First-principles data

r2SCAN predicts that BiAl(BO3)2 (space group C2, no. 5) has a volume of 13 Å³ per atom.

LDA predicts that HfZr (space group P-6m2, no. 187) has a volume of 21 Å³ per atom.

Experiment gives Ni2VGa (Fm-3m) a volume of 12.23 Å³/atom (diffraction). r2SCAN gives L21 Ni2VGa a volume of 12 Å³ per atom.

r2SCAN predicts that τ-V2Co21B6 has a volume of 10 Å³ per atom.

r2SCANh gives Zn8Ga15BO32 (space group R-3m) a volume of 10 Å³ per atom.

Measurements on CoCrO4 (Cmcm) find a volume of 11.92 Å³/atom (diffraction). r2SCAN+U gives CoCrO4 (space group Cmcm, no. 63) a volume of 12 Å³ per atom.

HSE06 predicts that La2W3O12 (space group C2/c, no. 15) has a volume of 15 Å³ per atom.

r2SCAN predicts that LuPdAl (space group P-62m, no. 189) has a volume of 19 Å³ per atom.

r2SCAN predicts that NpCoPt (space group Imma, no. 74) has a volume of 17 Å³ per atom.

r2SCAN predicts that Ho2PdO4 (space group Cmce, no. 64) has a volume of 13 Å³ per atom.

r2SCAN predicts that Hf24ZnGe15 (space group Imm2, no. 44) has a volume of 19 Å³ per atom.

B3LYP predicts that Al27AsP26 (space group F-43m, no. 216) has a volume of 21 Å³ per atom.

r2SCAN+rVV10 gives Hf3Te2 (space group I4/mmm, no. 139) a volume of 25 Å³ per atom.

B3LYP gives Cu8Zn15BeAl8S32 (space group I-4) a volume of 20 Å³ per atom.

HSEsol predicts that Cu8Be15Ga8BTe32 (space group P-4, no. 81) has a volume of 24 Å³ per atom.

r2SCAN predicts that AuGe32Si31 (space group P-43m) has a volume of 21 Å³ per atom.